Q: What does HSE06+D3(BJ) give for monoclinic C₂H₆Br₂SSe (P2₁/c) (external pressure of 1.5 GPa)?
A: The calculated energy band gap is 3.40 eV.

Task: estimate the BLYP result for trigonal TiTa₃Si₂C₆ (P3m1).
Answer: calculated energy band gap 0.00 eV

Q: What does r2SCAN0 give for tetragonal CaBaTi₂O₆ (P4mm) (in the unit cell of CaPbTi₂O₆)?
A: The calculated energy band gap is 4.40 eV.

Q: What does HSE06 give for AgAu2CuIn2 (P3m1)?
A: The calculated energy band gap is 0.00 eV.

Q: What does r²SCAN give for rhombohedral In₂Ga₃NSb₄ (R3m)?
A: The calculated energy band gap is 0.00 eV.

Task: estimate the optB88-vdW result for monoclinic Na₂SnSeTe (P2₁/m).
Answer: calculated energy band gap 0.91 eV

Task: estimate the HSEsol result for cubic Sr₂NiWO₆.
Answer: calculated energy band gap 3.73 eV
Measurements on Sr2NiWO6 (I4/m) find a band gap of 3.3 eV (powder, UV-vis diffuse reflectance).

Task: estimate the r²SCAN result for rhombohedral Sn₃Si₃C₈ (R3m).
Answer: calculated energy band gap 0.00 eV

Task: estimate the PBE0 result for monoclinic Nb₂Sn₃S₁₀ (C2/m) (under +4.5% shear between [010] and [100]) (remark: doubtful: the cells may differ in a second way, such as a distortion that only some of them made, so their differences needn't come from the stated change).
Answer: calculated energy band gap 1.40 eV

Task: estimate the evGW@r2SCAN result for orthorhombic Ba₂HgAs₂ (Cmc2₁) (under biaxial strain of -0.8% in the (001) plane).
Answer: calculated energy band gap 0.49 eV

Task: estimate the sX-LDA result for HNiOF (R3m) (spins up-up-down-down).
Answer: calculated energy band gap 5.88 eV

Q: What does r²SCAN give for tetragonal BaAu₂AlSn (P4/nmm) (external pressure of 1 GPa)?
A: The calculated energy band gap is 0.00 eV.